TM run on Au7Mn2 [P-31m] (remark: not the ground state) finished: electronic DOS in a window of about ±0.2 eV centered on the Fermi energy = 0.416 states/eV per atom, spin polarisation of the electronic states near the Fermi level = -32.75 %, largest local magnetic moment (spin contribution) = 4.004 Bohr magnetons
MS2 run on AgIr2Mg6 [P-3m1] finished: electronic DOS in a window of about ±0.2 eV centered on the Fermi energy = 0.423 states/eV per atom
DFT-LDA run on Ag2CoSc3 [P4/mmm], constrained to the Sc3CoCu2 lattice finished: electronic DOS in a window of about ±0.2 eV centered on the Fermi energy = 0.823 states/eV per atom
HISS run on CoGdPb5 [P4/mmm], biaxially strained by -1% in the (001) plane finished: electronic DOS in a window of about ±0.2 eV centered on the Fermi energy = 0.422 states/eV per atom, spin polarisation of the electronic states near the Fermi level = -3.48 %, largest local magnetic moment (spin contribution) = 7.201 Bohr magnetons
rVV10 run on STaTe3Zr [P3m1], biaxially strained by +1.5% in the (0001) plane finished: electronic DOS in a window of about ±0.2 eV centered on the Fermi energy = 0.695 states/eV per atom, strain energy per atom = 3.199 meV atom⁻¹, average in-plane normal stress (+ tensile, − compressive) = 1.321 GPa
TPSS run on Ni5Si [P-62m] finished: electronic DOS in a window of about ±0.2 eV centered on the Fermi energy = 1.234 states/eV per atom
DFT (PBEsol) run on Hf2Rh2Zn [Immm] finished: electronic DOS in a window of about ±0.2 eV centered on the Fermi energy = 0.736 states/eV per atom
DFT (PBEsol) run on AuW3 [Pm-3n], [111] axis strained uniaxially by +1.6% (remark: doubtful) finished: electronic DOS in a window of about ±0.2 eV centered on the Fermi energy = 0.623 states/eV per atom
DFT (PBEsol) run on Pb2Ge3C [Cm], on the lattice of Sn2Ge3C finished: electronic DOS in a window of about ±0.2 eV centered on the Fermi energy = 0.114 states/eV per atom
r2SCAN meta-GGA run on Sc5InTe4 [I4/m], at 0.5 GPa finished: electronic DOS in a window of about ±0.2 eV centered on the Fermi energy = 0.484 states/eV per atom
HSE06 hybrid DFT run on Co2Sn4Y3 [P-6] finished: electronic DOS in a window of about ±0.2 eV centered on the Fermi energy = 0.211 states/eV per atom
HSE06 hybrid DFT run on LaIrGe2 [Cmcm] finished: electronic DOS in a window of about ±0.2 eV centered on the Fermi energy = 0.375 states/eV per atom
r2SCAN meta-GGA run on Al4Cu2Ti [R-3m], constrained to the TiPt2Al4 lattice finished: electronic DOS in a window of about ±0.2 eV centered on the Fermi energy = 0.335 states/eV per atom
DFT (PBEsol) run on Fe2Ni3Pd3 [Pm], biaxially strained by -0.75% in the (001) plane finished: electronic DOS in a window of about ±0.2 eV centered on the Fermi energy = 1.030 states/eV per atom, spin polarisation of the electronic states near the Fermi level = -62.17 %, largest local magnetic moment (spin contribution) = 2.737 Bohr magnetons, strain energy per atom = 1.763 meV atom⁻¹, average in-plane normal stress (+ tensile, − compressive) = -2.976 GPa
r2SCAN meta-GGA run on Co3Cu2 [R-3m] finished: electronic DOS in a window of about ±0.2 eV centered on the Fermi energy = 0.650 states/eV per atom, spin polarisation of the electronic states near the Fermi level = -59.61 %, largest local magnetic moment (spin contribution) = 1.896 Bohr magnetons
r2SCAN meta-GGA run on TiVCN [R3m] finished: electronic DOS in a window of about ±0.2 eV centered on the Fermi energy = 0.416 states/eV per atom, Fermi-surface average of v_F = 4.316 10⁵ m/s
DFT-LDA run on Hf2PPd [Cmcm] finished: electronic DOS in a window of about ±0.2 eV centered on the Fermi energy = 0.623 states/eV per atom
r2SCAN meta-GGA run on AsNiTa2 [P2_1/m], biaxially strained by +2% in the (100) plane finished: electronic DOS in a window of about ±0.2 eV centered on the Fermi energy = 0.506 states/eV per atom, strain energy per atom = 11.52 meV atom⁻¹, average in-plane normal stress (+ tensile, − compressive) = 6.047 GPa
MS-B86bl run on AuC2Hf4Hg [P-6m2] finished: electronic DOS in a window of about ±0.2 eV centered on the Fermi energy = 0.491 states/eV per atom
MS2 run on Hf6Ga2Ge [P4/mmm] finished: electronic DOS in a window of about ±0.2 eV centered on the Fermi energy = 1.019 states/eV per atom
revTPSS run on Al4Co3Rh [P4/mmm] finished: electronic DOS in a window of about ±0.2 eV centered on the Fermi energy = 0.464 states/eV per atom
r2SCAN meta-GGA run on TiV2W [Immm] finished: electronic DOS in a window of about ±0.2 eV centered on the Fermi energy = 1.279 states/eV per atom, Fermi-surface average of v_F = 3.197 10⁵ m/s
r2SCAN meta-GGA run on AlCo2Cu2PbTi2 [P-4m2] finished: electronic DOS in a window of about ±0.2 eV centered on the Fermi energy = 0.575 states/eV per atom
r2SCAN+D3(BJ) run on AgAlF6 [R-3] (remark: doubtful: the average over energy may be far from the value at the Fermi level itself, and can even change the other way) finished: electronic DOS in a window of about ±0.2 eV centered on the Fermi energy = 1.315 states/eV per atom
DFT (PBEsol) run on As2CoMo [P6_3/mmc] finished: electronic DOS in a window of about ±0.2 eV centered on the Fermi energy = 0.502 states/eV per atom, G_VRH = 102.7 GPa, E_Hill = 261.9 GPa, second-order elastic constant C11 = 281.7 GPa, second-order elastic constant C12 = 132.3 GPa, second-order elastic constant C13 = 145.5 GPa
HSE06 hybrid DFT run on Au3In2PdSn3 [P3m1] finished: electronic DOS in a window of about ±0.2 eV centered on the Fermi energy = 0.303 states/eV per atom
r2SCAN meta-GGA run on FeHHf [Pmma] finished: electronic DOS in a window of about ±0.2 eV centered on the Fermi energy = 0.299 states/eV per atom, spin polarisation of the electronic states near the Fermi level = 48.86 %, largest local magnetic moment (spin contribution) = 1.401 Bohr magnetons, orbital magnetic moment μ_L of the most magnetic species = 0.039 Bohr magnetons
MS-B86bl run on Nb5Mn [P4/mmm], +2% uniaxial strain along [100] finished: electronic DOS in a window of about ±0.2 eV centered on the Fermi energy = 0.957 states/eV per atom
r2SCAN meta-GGA run on CoGaHfRh [F-43m], [110], [001] shear strain component = +1.2% finished: electronic DOS in a window of about ±0.2 eV centered on the Fermi energy = 0.280 states/eV per atom, Fermi-surface average of v_F = 5.000 10⁵ m/s, spin polarisation of the electronic states near the Fermi level = 90.12 %, largest local magnetic moment (spin contribution) = 1.185 Bohr magnetons
PBEsol+U+SOC run on CeIn3Lu2 [P4/mmm] finished: electronic DOS in a window of about ±0.2 eV centered on the Fermi energy = 1.567 states/eV per atom, largest local magnetic moment (spin contribution) = 0.634 Bohr magnetons, largest magnitude of the atomic orbital moment μ_L = 0.385 Bohr magnetons
HSE12+SOC run on NiSi2Ti2 [P4/mbm] finished: electronic DOS in a window of about ±0.2 eV centered on the Fermi energy = 0.287 states/eV per atom
HSE06 hybrid DFT run on Fe3Si [Fm-3m] finished: electronic DOS in a window of about ±0.2 eV centered on the Fermi energy = 0.664 states/eV per atom, spin polarisation of the electronic states near the Fermi level = -65.80 %, largest local magnetic moment (spin contribution) = 2.899 Bohr magnetons [lab value: ordered moment = 1.35 μB (DO3 ordered, for Fe, polarized neutron diffraction)]